trigonal HfS4Se2Zr2 [No. 164]; r2SCAN+D3(BJ); volume per atom 23.5 Å³ per atom
tetragonal BiIn2P [No. 122]; GGA-PBEsol; volume per atom 30.9 Å³ per atom
orthorhombic AlPdZr [No. 74]; EAM (force field); volume per atom 18.1 Å³ per atom
L10 FePt, +3% axial strain in the [100] direction; r2SCAN+rVV10; volume per atom 14.0 Å³ per atom; vs experiment: unstrained FePt (P4/mmm): volume = 13.70 Å³/atom (diffraction)
BaMgAg2Al [I-4m2]; HISS; volume per atom 25.7 Å³ per atom
orthorhombic As3SSc4 [No. 65], +1% biaxial strain parallel to (001); HSE; volume per atom 20.0 Å³ per atom
rhombohedral F6FeV [No. 148], +2% biaxial strain parallel to (0001); MACE-MPA-0 (machine-learned potential); volume per atom 15.5 Å³ per atom
trigonal C5HfSi4 [No. 156]; r²SCAN; volume per atom 11.4 Å³ per atom
rhombohedral Ge3N2 [No. 166]; LDA; volume per atom 12.3 Å³ per atom
rhombohedral MgS3Zn2 [No. 160]; GGA-PBEsol; volume per atom 20.2 Å³ per atom
cubic AlIn3Te4 [No. 221]; GGA-PBEsol; volume per atom 28.0 Å³ per atom
rhombohedral CaSrTe2 [No. 166]; LDA; volume per atom 32.3 Å³ per atom
orthorhombic CGe3PbSi3 [No. 38], +0.75% biaxial strain parallel to (010); r²SCAN; volume per atom 19.4 Å³ per atom
hexagonal NiP2W [No. 194]; LDA; volume per atom 13.0 Å³ per atom
Cu2Co2PtNi [P4/mmm], +1% biaxial strain in the (001) plane; WC; volume per atom 11.7 Å³ per atom
monoclinic CoFe2Ir6Zr3 [No. 12]; GGA-PBEsol; volume per atom 14.6 Å³ per atom
HfTiSnO6 [P312]; WC; volume per atom 11.6 Å³ per atom
tetragonal AlMgNi2 [No. 123]; GGA-PBEsol; volume per atom 12.7 Å³ per atom
hexagonal MoN [No. 194], under 1.5 GPa pressure; HSE; volume per atom 9.7 Å³ per atom; vs experiment: MoN (P63mc) at ambient pressure: volume = 10.01 Å³/atom (diffraction)
rhombohedral S3Se2TeTi3 [No. 146], under 2 GPa pressure; HSE06+D3(BJ); volume per atom 19.1 Å³ per atom
cubic AlBa2O6Ta [No. 225], under 4 GPa pressure; r²SCAN; volume per atom 12.4 Å³ per atom
CuIn4AlTe8 [P-42m]; HSEsol; volume per atom 32.8 Å³ per atom
Ag2CuAsSe4 [I-4]; GGA-PBEsol; volume per atom 23.6 Å³ per atom
monoclinic AsGeMgO8Sb [No. 8]; GGA-PBEsol; volume per atom 11.9 Å³ per atom
MgZn2SeTe2 [P3m1]; LDA; volume per atom 26.4 Å³ per atom
trigonal PbSe3Sn2 [No. 164]; GGA-PBEsol; volume per atom 27.0 Å³ per atom
SiO2 [I-42d], +1% uniaxial strain along [110]; GGA-PBEsol; volume per atom 15.3 Å³ per atom; vs experiment: unstrained SiO2 (P3221): volume = 12.54 Å³/atom (diffraction)
Nb11Os [Immm], at 12 GPa; MACE-MPA-0 (machine-learned potential); volume per atom 16.9 Å³ per atom
Mg2CuGaSe4 [I-42m]; GGA-PBEsol; volume per atom 23.8 Å³ per atom
tetragonal SiSn7 [No. 121]; PET-OMAD-S (machine-learned potential); volume per atom 25.5 Å³ per atom
monoclinic Br2ClI3Rb2Zr [No. 8], +1% axial strain in the [001] direction; LDA; volume per atom 34.2 Å³ per atom
monoclinic AsNSr6 [No. 12]; r2SCAN+D3(BJ)-ATM; volume per atom 39.2 Å³ per atom